NiPtBr6 (space group R-3) by GGA-PBEsol (remark: not the ground state) -> bulk modulus B 38 GPa
Al2ScSn (space group P4/mmm), fixed Mg2ScSn cell by GGA-PBEsol -> intrinsic resistivity at 300 K 20 uOhm cm
ZrNb4VN6 (space group R3) by GGA-PBEsol (remark: without LO-TO splitting) -> highest-frequency Γ mode without LO–TO splitting 676 cm^-1
Mo2Zn (space group P-3m1) by vdW-DF2 -> density of states N(E) averaged over approximately E_F ± 0.2 eV 0.410 states/eV per atom, mean carrier speed at the Fermi energy 5.595 10⁵ m/s
Zn2HgAsI3 (space group Pm) by GGA-PBEsol -> enthalpy of formation -0.5 eV per atom
FeCu2Pt (space group P4/mmm) by HSE (remark: doubtful: the cell and its end members may not have kept one structure) -> excess enthalpy over a mechanical mixture of Pm-3m Fe3Pt and Pm-3m Cu3Pt 6.175 meV per atom
Ba2MnTeO6 (space group Fm-3m) by MACE-MPA-0 (machine-learned potential) (remark: not the ground state) -> frequency of the lowest Γ-point optical mode (negative values denote imaginary frequencies) 103.2 cm^-1
Na2TlPO4 (space group I-42m) by GGA-PBEsol (remark: doubtful) -> harmonic average of the effective mass of holes over crystal directions 0.862 m_0
ScZnAg2 (space group P4mm) by SevenNet-0 (machine-learned potential) (remark: without LO-TO splitting) -> highest-frequency Γ mode without LO–TO splitting 197 cm^-1
Y2GaCu3O6 (space group C2/m) by SCAN+rVV10 -> theoretical band gap 2.3 eV
Ga2AlPN2 (space group Imm2) by PET-OMAD-S (machine-learned potential) (remark: without LO-TO splitting) -> highest-frequency Γ mode without LO–TO splitting 602 cm^-1
β-MoGe2 by HSE12 -> volume per atom 15 Å³/atom; vs expt.: MoGe2 (Pnma): volume 15.65 Å³/atom (diffraction)